DFT results

According to HSE, a (10-10) slab of Ti3Ni3GeSi2 in P-62m, no. 189 (thickness t = 10.5 Å) has a calculated bandgap energy of 0.00 eV. According to r²SCAN, a neutral Cu-on-W antisite (14-fold site) in W2RuCuAl4 in Pmm2 (32-atom cell) has an average outward displacement of the defect's nearest neighbors of -0.007 angstrom and a greatest distance moved by any host atom of 0.103 angstrom. At the GGA-PBEsol level, a neutral Ti-on-Ru antisite in Ti4RuCoCu2 in P4mm (32-atom cell, from the pure elements) shows an E_f of -0.16 eV. At the DFT-LDA level, Mg6YAg4 in P-6m2 shows a N(E) within ~0.4 eV of EF of 0.438 states/eV per atom. According to PET-OMAD-S (machine-learned potential), Zr5Ga3 in I4/mcm, no. 140 (remark: without LO-TO splitting) has an ω_max(Γ) of 237 1/cm. According to r²SCAN, a neutral Ga-on-Sc antisite (site 1 of 2) in Y3Sc2GaN6 in Cm, no. 8 (36-atom supercell, referenced to the pure elements) has an E_f of 4.41 eV. According to GGA-PBEsol, RbLiSnF6 in P312, no. 149 has a volume of 17.0 Å3/atom. According to SOGGA, a two-dimensional structure of Ca2MnI6 in P-31m, no. 162 (1 ML) (remark: doubtful: it includes the strain energy of another functional's geometry) has a ΔHf of -1.36 eV per atom. At the r²SCAN-L level, AuSnBi in P3m1, no. 156 (remark: doubtful: it includes the strain energy of another functional's geometry) shows a ΔHf of 0.02 eV per atom. According to HSE, a (11-20) slab of In2Al2PAs3 in P3m1, no. 156 (thickness t = 6.2 Å) has a calculated bandgap energy of 1.69 eV. At the HISS level, a (010) slab of TiCoNi4Al4 in Cm, no. 8 (thickness t = 6.1 Å) shows a N(E) within ~0.2 eV of EF of 0.379 states/eV per atom. At the r²SCAN level, a (110) slab of YCrO4 in I4_1/amd, no. 141 (thickness t = 7.5 Å) shows a work function φ of 5.26 eV. According to r²SCAN, the (100) surface of IrSi in P21/c (16.8 Å film) has a work function φ of 5.06 eV. Measurements on IrSi (Pnma) find a work function of 5.08 eV (photoemission in UHV). At the r²SCAN+rVV10 level, Cd substituting for Hg in AgHg2TlS4 in I-42m (1 in 8) shows a substitutional energy of -1.14 eV. At the HSE level, a substitutional Fe impurity at the Ru site in BaRuO3 in P6_3mc, no. 186 (16.7% Fe substitution) shows a net μ_spin per cell of 0.000 μ_B. According to r²SCAN, Y4HfN5 in I4/m, no. 87 has a ΔHf of -2.04 eV per atom. At the DFT-LDA level, the (001) surface of CsC2N5 in C2/c (15.0 Å film) (remark: doubtful: it includes the strain energy of another functional's geometry) shows an E_surf of 0.16 J/m². According to HSE, TiSiGe in Pm, no. 6 has a volume of 14.9 Å3/atom. At the r²SCAN+rVV10 level, a substitutional Al impurity at the Ge site (site 1 of 2) in Ge2BiGaTe5 in R3m, no. 160 (12.5% Al substitution) shows a N(E) within ~0.4 eV of EF of 0.306 states/eV per atom. According to GGA-PBEsol, a (100) slab of Ag5F3Br2 in C2/m, no. 12 (thickness t = 10.3 Å) has a conduction band minimum below the vacuum level of 5.57 eV. At the rVV10 level, a substitutional Cr impurity at the Ta site in HfTaSe2Te2 in Cm, no. 8 (25% Cr substitution) shows a N(E) within ~0.4 eV of EF of 0.408 states/eV per atom, a near-EF spin polarization of 0.13 %, a net μ_spin per cell of 2.715 μ_B and a maximum local spin moment of 2.820 μ_B. At the HSE level, a (110) slab of FePt2 in I4/mmm, no. 139 (thickness t = 9.6 Å) shows a N(E) within ~0.2 eV of EF of 0.325 states/eV per atom, a near-EF spin polarization of -19.66 % and a maximum local spin moment of 3.657 μ_B. According to r²SCAN-L, a (100) slab of ZnO in Pnma, no. 62 (thickness t = 8.5 Å) (remark: doubtful: it includes the strain energy of another functional's geometry) has an E_surf of 0.75 J/m². At the HSE level, BaScCuSe3 in P2_1/m, no. 11 shows a shortest nearest-neighbor distance of 2.465 angstrom.